Computed values

In the lab, unstrained NiMoO4 (P2/c) shows a band gap of 1.7 eV (polycrystal, 295 K, optical reflectance edge). DFT-HSE06 gives wolframite-type NiMoO4 (space group P2/c, monoclinic) (+1.6% [010] uniaxial strain, lateral dimensions fixed) a calculated band-gap energy of 3.19 eV.
HISS gives C6H10Cl4N4Pt (space group P-1, triclinic) (at 1.5 GPa) a conduction-band effective mass of 2.40 mₑ.
DFT-PBEsol predicts that Y2Pt5P2 (space group P4/mmm, tetragonal) has a bulk modulus K of 174 GPa.
HSE03 gives ScHI2 (space group R3m, rhombohedral) a calculated direct band gap of 3.128 eV and a harmonic average of the effective mass of holes over crystal directions of 0.942 mₑ.
When SrPbO3 (Pnma) is measured, the formation enthalpy is -949.4 kJ/mol (powder, 298.15 K, isoperibol solution calorimetry in 6M HCl). DFT-HSE06 gives SrPbO3 (space group Pm-3m, cubic) an enthalpy of formation of -1.59 eV/atom.
DFT-PBEsol gives Li2MgPbS4 (space group I-4, tetragonal) a calculated direct band gap of 1.503 eV.
DFT-r2SCAN gives ordered V3Te0.5Se0.5 (space group P3, trigonal) a D_calc of 7.702 g/cc, a mean nearest-neighbour (NN) spacing of 2.457 angstrom, an a of 6.786 angstrom and a unit-cell edge length c of 8.307 angstrom.
DFT-PBEsol gives CeInOSe2 (space group P4/nmm) a cell volume per atom of 21.0 Å3/atom.
DFT-r2SCAN predicts that Pd4Ag3Al (space group I4/mmm, tetragonal) has a DOS within ~0.2 eV of E_F of 0.222 states/eV per atom.
DFT-PBEsol predicts that Na2AlVO4 (space group P2/m, monoclinic) (remark: not the ground state) has an enthalpy of formation of -2.35 eV/atom.
optB88-vdW gives CaWO4 (space group I41/a, tetragonal) (under uniaxial strain of -3% in the [001] direction) a calculated direct band gap of 4.051 eV.
DFT-r2SCAN gives Zr2RuCo (space group R-3m) (remark: not the ground state) a DOS within ~0.4 eV of E_F of 0.579 states/eV per atom and a highest spin magnetic moment among all atomic sites of 1.542 μ_B.
In the lab, Cr2O3 (corundum, R-3c) shows an ordered moment of 2.76 μB (for Cr). HISS predicts that Cr2O3 (space group Immm) (spins 120° spiral) has a highest spin magnetic moment among all atomic sites of 2.439 μ_B and a relative energy (ferromagnetic start = 0) of -20.87 meV per Cr atom.
rev-vdW-DF2 gives V2TeSe6 (space group P-31m, trigonal) a net magnetization of 0.23 Bohr magnetons per atom.
PET-OMat-S (machine-learned potential) predicts that NpNi2Si2 (space group I4/mmm, tetragonal) has a cell volume per atom of 14.9 Å3/atom.
DFT-r2SCAN predicts that YVO4 (space group I41/amd, tetragonal) (-2% (100) biaxial strain) has a conduction-band effective mass of 1.16 mₑ.
DFT-r2SCAN gives Ti5As3 (space group P63/mcm, hexagonal) an enthalpy of formation of -0.97 eV/atom.
DFT-HSE06 predicts that BeCd3S2Te2 (space group R3m) has a calculated band-gap energy of 1.00 eV.
DFT-PBEsol gives AgZn2AlTe4 (space group I-42m, tetragonal) (remark: without LO-TO splitting) a highest phonon wavenumber at q = 0 (without LO–TO splitting) of 309 1/cm.
DFT-PBEsol predicts that Ta5WSi8 (space group Amm2, orthorhombic) has a cell volume per atom of 14.7 Å3/atom.
DFT-PBEsol predicts that FeNiAs (space group P-62m) (remark: not the ground state) has a DOS within ~0.2 eV of E_F of 0.817 states/eV per atom, a spin polarization P close to the Fermi level of -60.89 %, a highest spin magnetic moment among all atomic sites of 1.532 μ_B, a MAE (positive for easy axis) of -0.048 meV atom⁻¹, a magnetocrystalline anisotropy energy density (positive for an easy axis) of -0.647 MJ/m³ and an orbital magnetic moment of the most magnetic element of 0.049 μ_B.
DFT-r2SCAN predicts that L21 MnNi2Sb has a lowest q = 0 optical phonon frequency ν_opt (minus sign if imaginary) of 118.9 1/cm.
DFT-PBEsol gives Fe3Pd3Pt2Ni2 (space group Pm, monoclinic) (under +5.4% shear between [100] and [010]) a net magnetization of 1.17 Bohr magnetons per atom.
WC gives Sr2LaRuO6 (space group P-1, triclinic) a cell volume per atom of 14.5 Å3/atom.